Formula & Space group & System & Method & Remark & Result & measured \\
\hline
InAl3O6 & R3 & Zr substituting for Al (site 2 of 3), 1 in 12 & RPBE & - & calculated largest energy gap near the Fermi level 3.422 eV; calculated energy gap between occupied and unoccupied states 0.000 eV & - \\
GaAl2N3 & Cm & Hg substituting for Ga (site 2 of 2), 1 in 6 & r2SCAN & - & calculated largest energy gap near the Fermi level 2.522 eV; calculated energy gap between occupied and unoccupied states 0.000 eV & GaAl2N3 (alloy, P63mc): band gap = 4.87 eV (film, optical transmittance and reflectance) \\
HfSnS4 & P-3m1 & neutral V_S defect (next to 3 Sn), 24-atom simulation cell & PBE & - & calculated largest energy gap near the Fermi level 0.516 eV; calculated energy gap between occupied and unoccupied states 0.516 eV & - \\
rock-salt CaS & Fm-3m & Bi substituting for S, 12.5% Bi & BLYP & - & calculated largest energy gap near the Fermi level 1.220 eV; calculated energy gap between occupied and unoccupied states 0.000 eV & undoped CaS (Fm-3m): band gap = 4.5 eV \\
ordered YSc0.5In0.5N2 & R3m & - & HSE06 & - & calculated largest energy gap near the Fermi level 1.834 eV; calculated energy gap between occupied and unoccupied states 1.834 eV & - \\
ordered BaZr0.5Ti0.5O3 & P4mm & neutral O_i defect, 30-atom simulation cell & LAK & - & calculated largest energy gap near the Fermi level 3.152 eV; calculated energy gap between occupied and unoccupied states 3.152 eV & undoped BaZr0.5Ti0.5O3 (alloy, Pm-3m): band gap = 3.3 eV (diffuse reflectance) \\
ordered PbZr0.5Ti0.5O3 & I4mm & neutral V_O defect (next to 1 Zr), 30-atom simulation cell & HSE06 & - & calculated largest energy gap near the Fermi level 1.420 eV; calculated energy gap between occupied and unoccupied states 0.550 eV & - \\
Ga3AlAs4 & Amm2 & - & PBEsol & - & calculated largest energy gap near the Fermi level 0.327 eV; calculated energy gap between occupied and unoccupied states 0.327 eV & Ga0.75Al0.25As (alloy, F-43m): band gap = 1.81 eV (film, 300 K, direct, reflectivity) \\
Mg4GeSiO8 & Ima2 & Ag substituting for Mg (site 1 of 4), 1 in 8 & HSE03 & doubtful: a missing or small moment may come from starting with too little spin, or none & calculated largest energy gap near the Fermi level 2.926 eV; calculated energy gap between occupied and unoccupied states 0.000 eV; net spin magnetisation per cell 0.000 Bohr magnetons; maximum spin magnetic moment on a single atom 0.000 Bohr magnetons & - \\
4H-ZnS & P6_3mc & In_Zn defect (site 1 of 2), with 6.25% indium & HSE06 & - & calculated largest energy gap near the Fermi level 2.460 eV; calculated energy gap between occupied and unoccupied states 0.000 eV & undoped ZnS (4H, P63mc): band gap = 3.85 eV \\
MgMn3F8 & Immm & - & HSEsol & - & calculated largest energy gap near the Fermi level 4.767 eV; calculated energy gap between occupied and unoccupied states 4.767 eV; maximum spin magnetic moment on a single atom 4.648 Bohr magnetons & - \\
MnZnTe2 & R3m & neutral Te_Mn defect, 28-atom simulation cell & HSEsol & not the ground state; doubtful: the step to a band edge, which was taken from another method's bands, may not hold here & calculated largest energy gap near the Fermi level 0.834 eV; calculated energy gap between occupied and unoccupied states 0.186 eV & undoped MnZnTe2 (alloy, F-43m): optical gap = 2.0 eV (UV-vis-NIR absorption edge) \\
ReSSe & P-1 & - & PBE+D3(BJ) & - & calculated largest energy gap near the Fermi level 1.084 eV; calculated energy gap between occupied and unoccupied states 1.084 eV & ReSSe (alloy, P-1): optical gap = 1.39 eV (exciton peak in optical absorption) \\
B-Ta2O5 & - & N_O defect (site 1 of 3), with 10% nitrogen & vdW-DF-cx & - & calculated largest energy gap near the Fermi level 2.033 eV; calculated energy gap between occupied and unoccupied states 0.000 eV & undoped Ta2O5 (Amm2): band gap = 4.0 eV (powder, diffuse reflectance) \\
In6P5As & C222 & - & PBE0@PBE & - & calculated largest energy gap near the Fermi level 1.687 eV; calculated energy gap between occupied and unoccupied states 1.687 eV & - \\
La3YO6 & P3m1 & neutral O vacancy (site 6 of 6), 30-atom cell & rSCAN & - & calculated largest energy gap near the Fermi level 3.178 eV; calculated energy gap between occupied and unoccupied states 0.771 eV & - \\
Ga3Al3As5Sb & P3m1 & - & HSEsol & - & calculated largest energy gap near the Fermi level 0.483 eV; calculated energy gap between occupied and unoccupied states 0.483 eV & - \\
MoSTe & P6_3mc & Sb_Mo defect, 1-in-8 replacement & PBE+D3(BJ) & - & calculated largest energy gap near the Fermi level 0.208 eV; calculated energy gap between occupied and unoccupied states 0.000 eV & - \\
GaAlBAs3 & C222_1 & Si_B defect, 1-in-4 replacement & PBE & - & calculated largest energy gap near the Fermi level 0.880 eV; calculated energy gap between occupied and unoccupied states 0.000 eV & - \\
ordered In0.4Ga0.2Al0.4P & Cm & - & HSE06@PBE & - & calculated largest energy gap near the Fermi level 1.921 eV; calculated energy gap between occupied and unoccupied states 1.921 eV & - \\
MgZnGe2O6 & R3 & - & HSE06@PBE & - & calculated largest energy gap near the Fermi level 4.528 eV; calculated energy gap between occupied and unoccupied states 4.528 eV & - \\
ordered BeZn3S3Te0.5Se0.5 & Pm & - & PBE & - & calculated largest energy gap near the Fermi level 1.057 eV; calculated energy gap between occupied and unoccupied states 1.057 eV & - \\
ordered Mg0.5Zn0.5O & P-4m2 & Ag_Zn defect, 1-in-8 replacement & LDA+U & - & calculated largest energy gap near the Fermi level 1.567 eV; calculated energy gap between occupied and unoccupied states 0.000 eV & Mg0.5Zn0.5O (alloy, P63mc): band gap = 4.5 eV (film) \\
GeSb2Te4 & - & Ga substituting for Ge in a sheet, 1 in 4 & HSE06 & - & calculated largest energy gap near the Fermi level 0.571 eV; calculated energy gap between occupied and unoccupied states 0.000 eV & - \\